First-principles data

Ag1 Na2 O2 Rb1 (space group I4/mmm) by DFT (PBEsol) (remark: without LO-TO splitting) -> top optical phonon 526 cm⁻¹
MgZn5S4Te2 (space group R3) by DFT (PBEsol) (remark: without LO-TO splitting) -> top optical phonon 312 cm⁻¹
Ge1 Pd7 Si6 (space group P4/mmm) by MACE-MPA-0 (machine-learned potential) (remark: without LO-TO splitting) -> top optical phonon 251 cm⁻¹
Co1 Ni4 Pt1 (space group Pm) by PET-OMat-S (machine-learned potential) (remark: without LO-TO splitting) -> top optical phonon 282 cm⁻¹
strontium hexafluorogermanate (space group Fm-3m) by PBEsol+D3(BJ)-ATM (remark: without LO-TO splitting) -> top optical phonon 642 cm⁻¹
Hf1 Lu5 N6 (space group C2/m) by PET-OMat-S (machine-learned potential) (remark: without LO-TO splitting) -> top optical phonon 574 cm⁻¹
Cu1 Ge2 Rb1 (space group P4_2/mmc) by BEEF-vdW (remark: without LO-TO splitting) -> top optical phonon 407 cm⁻¹
Ge1 Ir1 V1 (space group P-42m) by PET-OMat-S (machine-learned potential) (remark: without LO-TO splitting) -> top optical phonon 334 cm⁻¹
Co1 Ge1 Mn1 (space group P-62m) by DFT (r2SCAN) (remark: doubtful: it relaxed to a cell whose proportions differ from the given one's by over 8%; without LO-TO splitting) -> top optical phonon 297 cm⁻¹
S1 Sb4 Sc5 (space group I4/m) by DFT (PBEsol) (remark: without LO-TO splitting) -> top optical phonon 259 cm⁻¹
HfSc2Zn3 (space group P4/mmm) by HSEsol (remark: without LO-TO splitting) -> top optical phonon 223 cm⁻¹
La2 Nb2 O9 Pb1 (space group I4/mmm) by MACE-MPA-0 (machine-learned potential) (remark: without LO-TO splitting) -> top optical phonon 790 cm⁻¹
Cd1 K1 Li1 S2 (space group C2/m) by DFT (PBEsol) (remark: without LO-TO splitting) -> top optical phonon 395 cm⁻¹
Ga1 Mn1 Pd1 Rh1 (space group F-43m) by PET-OMat-S (machine-learned potential) (remark: without LO-TO splitting) -> top optical phonon 217 cm⁻¹
C3 Lu2 N6 (space group C2/m) by PET-MAD-S 1.6 (machine-learned potential) (remark: without LO-TO splitting) -> top optical phonon 2055 cm⁻¹ [measured: C3 Lu2 N6 (R-3c): highest zone-centre phonon = 2080 cm⁻¹ (infrared)]
Co3 Mn4 Pd1 (space group P4/mmm) by DFT (LDA) (remark: doubtful: it relaxed to a cell whose proportions differ from the given one's by over 8%; without LO-TO splitting) -> top optical phonon 303 cm⁻¹
Nb3 Se1 (space group Pm-3n) by DFT (PBEsol) (remark: without LO-TO splitting) -> top optical phonon 294 cm⁻¹
MnFeNi6 (space group P4/mmm) by MEAM (force field) (remark: without LO-TO splitting) -> top optical phonon 309 cm⁻¹
Ag1 Br2 H1 (space group I4/mcm) by SG4 (remark: without LO-TO splitting) -> top optical phonon 918 cm⁻¹
Ce3 Ge2 Pt4 Si2 (space group Immm) by PET-OMat-S (machine-learned potential) (remark: without LO-TO splitting) -> top optical phonon 377 cm⁻¹
C2H4O2SSe (space group Pc), at p = 1.5 GPa by PET-OMat-S+D3(BJ) (machine-learned potential) (remark: without LO-TO splitting) -> top optical phonon 3141 cm⁻¹
Gd2 In1 O2 (space group I4/mmm) by PET-OMat-S (machine-learned potential) (remark: without LO-TO splitting) -> top optical phonon 485 cm⁻¹
Cs1 F1 I1 (space group I4/mmm) by PET-MAD-S 1.6 (machine-learned potential) (remark: without LO-TO splitting) -> top optical phonon 258 cm⁻¹
Al2 As2 N1 Sb1 (space group Imm2) by SevenNet-l3i5 (machine-learned potential) (remark: without LO-TO splitting) -> top optical phonon 539 cm⁻¹
Cd4 Hg2 S2 Se1 Te3 (space group Cm) by Stillinger-Weber (force field) (remark: without LO-TO splitting) -> top optical phonon 344 cm⁻¹
Cu4 Ni1 Sn1 (space group C2) by MACE-MPA-0 (machine-learned potential) (remark: without LO-TO splitting) -> top optical phonon 232 cm⁻¹
ZrAl2N (space group Cmmm) by DFT (r2SCAN) (remark: without LO-TO splitting) -> top optical phonon 531 cm⁻¹
Cr1 V3 (space group P4/nmm) by SevenNet-l3i5 (machine-learned potential) (remark: without LO-TO splitting) -> top optical phonon 264 cm⁻¹
Bi2 O1 S1 Sr5 (space group P4/mmm) by SevenNet-0 (machine-learned potential) (remark: without LO-TO splitting) -> top optical phonon 298 cm⁻¹
ordered ZnS0.5Se0.25Te0.25 (space group P3m1) by PET-MAD-S 1.6 (machine-learned potential) (remark: without LO-TO splitting) -> top optical phonon 334 cm⁻¹
La1 Nb1 O6 Si1 (space group P-31c) by SevenNet-l3i5 (machine-learned potential) (remark: without LO-TO splitting) -> top optical phonon 730 cm⁻¹
RbBeAs (space group P63/mmc) by DFT (PBEsol) (remark: without LO-TO splitting) -> top optical phonon 531 cm⁻¹